DFT results

formula & space group & theory & result & measured \\
\hline
Rb3HI2 & P4/mmm & GW (G0W0@PBE) & calculated lowest direct bandgap 5.440 eV & - \\
AlIn & Pm-3m & r²SCAN & formation enthalpy 0.3 eV per atom & - \\
alpha-cesium lead bromide & - & r²SCAN & reciprocal of the direction-averaged inverse hole effective mass 0.178 m_0 & CsPbBr3 (Pnma): hole mass = 0.24 m_e (single crystal, angle-resolved photoelectron spectroscopy) \\
Sn2Cd2Se3Te & P4/mmm & DFT-LDA & B0 63 GPa & - \\